Simulation summary

* Mo2Se3Te (P3m1), +0.5% uniaxial strain along [11-20]: HSE06@PBE calculated minimum direct band gap 1.665 eV; vs expt.: Mo2Se3Te (alloy, P63/mmc): optical gap 1.42 eV (1 layer, photoluminescence peak)
* 1T-SnSe2 (P-3m1), -2.25% uniaxial strain along [1-100], other dimensions held: GLLB-SC calculated minimum direct band gap 1.512 eV; vs expt.: unstrained SnSe2 (P-3m1): smallest direct gap 1.62 eV (optical measurement)
* monoclinic calcium copper zirconium sulfide (CaCu$_{2}$ZrS$_{4}$) (Pc): HSE06 hybrid DFT calculated minimum direct band gap 1.922 eV
* Cs2LiInCl4 (P4mm): PW91 calculated minimum direct band gap 3.385 eV
* monoclinic Sn$_{5}$S$_{3}$Se$_{7}$ (Cm), +2.4% biaxial strain parallel to (010), zero out-of-plane strain: r²SCAN+rVV10 calculated minimum direct band gap 1.007 eV
* rhombohedral indium gallium selenide (InGaSe$_{2}$) (R3m): HSE06@PBE (remark: doubtful: the step to a band edge, which was taken from another method's bands, may not hold here) calculated minimum direct band gap 0.742 eV
* rock-salt YbSe (Fm-3m), +2% biaxial strain in the (001) plane: TPSS (remark: 4f levels left out) calculated minimum direct band gap 2.878 eV
* monoclinic LaScTaNbO$_{8}$ (P2): HSE06 hybrid DFT calculated minimum direct band gap 5.218 eV
* 3R-MoSSe (R3m): DFT-LDA calculated minimum direct band gap 1.644 eV
* PbGeO2 (Cm), at 8 GPa: rev-vdW-DF2 calculated minimum direct band gap 1.169 eV
* zinc oxide (ZnO), (0001) biaxial strain, ε = -2.4%: DFT (PBE) calculated minimum direct band gap 0.760 eV; vs expt.: unstrained ZnO (wurtzite, P63mc): band gap 3.37 eV
* rock-salt ScN (Fm-3m), +0.75% shear strain between [001] and [110]: HSE06 hybrid DFT calculated minimum direct band gap 2.001 eV; vs expt.: unstrained ScN (rock-salt, Fm-3m): smallest direct gap 2.1 eV
* Ba2YNbO6 (Fm-3m): r²SCAN0 calculated minimum direct band gap 5.629 eV; vs expt.: band gap 3.8 eV (powder, diffuse reflectance)
* monoclinic GeSi$_{2}$ (Cm), under uniaxial strain of +2% in the [010] direction: HSE06@PBE calculated minimum direct band gap 1.092 eV
* orthorhombic tin hafnium oxide (SnHfO$_{4}$) (Cmmm): PW91 calculated minimum direct band gap 2.104 eV
* tetragonal Al$_{5}$P$_{4}$As (I-4), same cell size and shape as Al$_{5}$P$_{4}$Sb: HSE06@PBE calculated minimum direct band gap 2.718 eV
* CdZnS2 (P3m1): MS2 calculated minimum direct band gap 1.712 eV
* tetragonal barium hafnium titanium oxide (Ba$_{3}$HfTiO$_{7}$) (I4mm): PBE0 calculated minimum direct band gap 4.114 eV
* HfPt2Se6 (C2/m): DFT (PBE) calculated minimum direct band gap 0.663 eV
* hexagonal ScPbPCl$_{2}$ (P-6m2): GLLB-SC calculated minimum direct band gap 2.641 eV
* FeBr3 (R-3): HSE03 calculated minimum direct band gap 2.117 eV, maximum site-projected spin moment 4.027 Bohr magnetons; vs expt.: ordered moment 4.9 μB (single crystal, for Fe, 4.8 K, single-crystal neutron diffraction)
* monoclinic Ge$_{5}$Si$_{3}$ (Cm), (001) biaxial strain, ε = +2%: r2SCAN meta-GGA calculated minimum direct band gap 0.355 eV
* Ba2CaWS6 (I4/m): HSE06@PBE calculated minimum direct band gap 1.404 eV
* orthorhombic zinc tin oxide (ZnSnO$_{3}$) (Ibam): PBE0@PBE calculated minimum direct band gap 3.869 eV; vs expt.: ZnSnO3 (R-3): band gap 3.7 eV (powder, optical absorption)